Simulation summary

Ni₂Au₂In₅Bi in P3m1, No. 156
functional: PBEsol
remark: doubtful: it relaxed to a cell whose proportions differ from the given one's by over 8%
volume per atom: 20.6 Å^3/atom

Sb4S3Se2Te in P3m1, -1.5% uniaxial strain along [1-100]
functional: r2SCAN+D3(BJ)
volume per atom: 26.6 Å^3/atom

La₃AuGa₅ in P6̄2m, No. 189
functional: r2SCAN
volume per atom: 23.3 Å^3/atom

C12H6N2O2S in P21/c, at 4 GPa
functional: HSE06+D3
volume per atom: 9.2 Å^3/atom
observed: C12H6N2O2S (P21/c) at ambient pressure: volume 10.99 Å³/atom (120 K, diffraction)

Tl₂LiMnH₆ in P3̄m1, No. 164
functional: LDA
volume per atom: 10.8 Å^3/atom

Zr₂CoNi₃Ge₃ in Amm2, No. 38
functional: HSE06
volume per atom: 14.1 Å^3/atom

InAl₃STe₅ in Cm, No. 8
functional: BEEF-vdW
volume per atom: 32.6 Å^3/atom

SnPb₂STe₂ in Imm2, No. 44
functional: r2SCAN
volume per atom: 31.5 Å^3/atom

Bi₄SiSe₈ in F4̄3m, No. 216
functional: SevenNet-0 (machine-learned potential)
volume per atom: 31.5 Å^3/atom

Sc2AgZn in Pmma
functional: MACE-MPA-0 (machine-learned potential)
volume per atom: 19.6 Å^3/atom

Au₅Al in P4/mmm, No. 123
functional: EAM (force field)
volume per atom: 17.3 Å^3/atom

SmSF in P4/nmm, No. 129, at a pressure of 16 GPa
functional: MACE-MPA-0 (machine-learned potential)
volume per atom: 15.8 Å^3/atom
observed: SmSF (P4/nmm) at ambient pressure: volume 17.18 Å³/atom (diffraction)

Cu3IrIn8 in Pm-3m, at 1.5 GPa
functional: r2SCAN+SOC
volume per atom: 20.6 Å^3/atom

Mg₄Sn₂STe₅ in P3m1, No. 156
functional: MACE-MPA-0 (machine-learned potential)
volume per atom: 27.4 Å^3/atom

In₂GeS₄ in I4̄m2, No. 119
functional: PBEsol
volume per atom: 20.9 Å^3/atom

TaCoSi in F4̄3m, No. 216
functional: LDA
volume per atom: 14.1 Å^3/atom

CuAuSn8 in C222
functional: r2SCAN
volume per atom: 24.7 Å^3/atom

WPO₅ in C2/c, No. 15
functional: PET-MAD-S 1.6 (machine-learned potential)
remark: doubtful: it relaxed to a cell whose proportions differ from the given one's by over 8%
volume per atom: 12.3 Å^3/atom
observed: WPO5 (Pna21): volume 13.67 Å³/atom (diffraction)

La2PtGa10 in I4/mmm
functional: PBEsol
volume per atom: 19.1 Å^3/atom

ZrMoWO₈ in Cm, No. 8
functional: SevenNet-0 (machine-learned potential)
volume per atom: 18.0 Å^3/atom

RbMnSb in P4/nmm
functional: LDA
volume per atom: 27.6 Å^3/atom
observed: volume 31.60 Å³/atom (diffraction)

La₈P₄Se₂S in C2/m, No. 12, -0.8% strain applied along the [010] axis
functional: r2SCAN
volume per atom: 29.1 Å^3/atom

L10 VRh, +1% strain applied along the [100] axis
functional: PBEsol
volume per atom: 13.3 Å^3/atom
observed: unstrained VRh (P4/mmm): volume 13.58 Å³/atom (diffraction)

Mn₃PtPdNi₇ in Pmmm, No. 47, at a pressure of 3 GPa
functional: PBEsol
volume per atom: 11.5 Å^3/atom